First-principles data

At the linear response in r2SCAN level, AlB2-type NbB₂ (space group P6/mmm, #191) shows an electron-phonon coupling λ in r2SCAN of 0.81. Experimentally, it has an electron–phonon coupling constant of 0.36 (polycrystal, by McMillan's formula, McMillan formula from calorimetric Tc and Debye temperature).
According to r2SCAN+rVV10, NiCs₂Te₄ (space group Cmcm, #63) has a density of 4.95 g/cm³ and a cohesive energy of 3.01 eV/atom.
At the r²SCAN level, ZrAs (space group P6₃/mmc, #194) shows a formation energy of -1.30 eV per atom.
At the GGA-PBEsol level, NbBC (space group Cmcm, #63) shows a resistivity at 300 K of a square wire 8 nm wide of 16.8 μΩ cm.
According to r2SCAN+rVV10, BS (space group C2/m, #12) has a formation energy of -0.49 eV per atom.
According to r²SCAN, NaZnO₃H₃ (space group P4₂bc, #106) has a volume of 9.5 Å³ per atom.
According to r²SCAN, Co₂HfB₂ (space group I4/mmm, #139) has a density of 10.56 g/cm³, an energy above competing phases of 14 meV/atom, a cohesive energy of 6.27 eV/atom and a states at Fermi level of 0.32 per eV per atom.
At the GGA-PBE level, Pt₃CaSi₂ (space group P6/mmm, #191) shows a formation energy of -0.84 eV per atom.
At the r2SCAN+rVV10 level, ZnNa₂Cl₄ (space group I4̄2m, #121) shows a formation energy of -1.77 eV per atom.
According to r²SCAN, Cr₃Sc₂O₁₂ (space group Pbcn, #60) has a calculated least direct gap of 2.71 eV.
According to HSE, CsPO₃ (space group P2₁/c, #14) has a calculated band gap of 7.29 eV.
According to GGA-PBEsol, VNiBa₂S₆ (space group P3̄m1, #164) has a density of 4.68 g/cm³ and a states at Fermi level of 0.49 per eV per atom.
At the HISS level, GaTeCl (space group P1) shows a calculated band gap by HISS of 3.67 eV and a calculated excess of the least direct gap over the band gap by HISS of 0.21 eV.
According to r²SCAN, Sn₃Sc (space group Cmcm, #63) has a net magnetic moment of 0.00 μB per atom.
According to r²SCAN, VCdLiO₄ (space group Cmcm, #63) has a density of 4.53 g/cm³, an energy above competing phases of -10 meV/atom and a cohesive energy of 4.91 eV/atom.
At the r²SCAN level, Ta₂ZrMgO₈ (space group C2/c, #15) shows a highest vibration at Γ, without the longitudinal shift of 847 cm⁻¹, a strongest Raman line between 700 and 1400 cm⁻¹ of 847 cm⁻¹, a scattering efficiency of the strongest Raman line between 700 and 1400 cm⁻¹ of 82.3 10⁻⁹ per cm and steradian, a scattering efficiency of all the Raman lines between 700 and 1400 cm⁻¹, longitudinal ones aside of 89.7 10⁻⁹ per cm and steradian and a share of the strongest Raman line between 700 and 1400 cm⁻¹ in the spectrum's area of 9 %.
According to optB86b-vdW, Tl₂P₂S₆ (space group Immm, #71) has a net magnetic moment of 0.00 μB per atom.
According to HSE, AlTlO₂ (space group R32, #155) has a formation energy of -2.16 eV per atom.
According to r²SCAN, SbAsOS2 (space group P21/c) has a mean hole mass within the layers of 0.77 mₑ.
According to a calculation of effective masses (r2SCAN on HSE06's structure, without spin-orbit coupling), Cd₃TeO₆ (space group R3, #146) has a mean hole mass of 3.25 mₑ, a density-of-states mass of the electrons of 0.22 mₑ, an electron mass in the lightest direction of 0.22 mₑ, an electron mass in the heaviest direction of 0.22 mₑ, an electrons' distance to the next band at their edge of 4.28 eV and a density-of-states mass of the holes of 5.50 mₑ.
At the r²SCAN level, Nb12Ge3Sb (space group Fm-3) shows a shear modulus of 67 GPa and a Young's modulus of 178 GPa.
According to r²SCAN, HgCuSi₃As₅ (space group P1, #1) has a mean electron effective mass of 0.14 electron masses.
According to phonons alone in PBEsol, at 300 K, Tc₂MoSi (space group Fm3̄m, #225) has a mean free path of electrons at 300 K of 4.0 nm.
According to the Bethe-Salpeter equation (on r2SCAN's bands), KNa(BH4)2 (space group R-3m) has a binding energy of the lowest singlet exciton by the Bethe-Salpeter equation of 1.496 eV, a height of the first bright exciton above the lowest singlet of 425 meV, a total oscillator strength of the first bright exciton of 21.60 per nm³ and a best-polarised oscillator strength of the first bright exciton of 32.4 per nm³.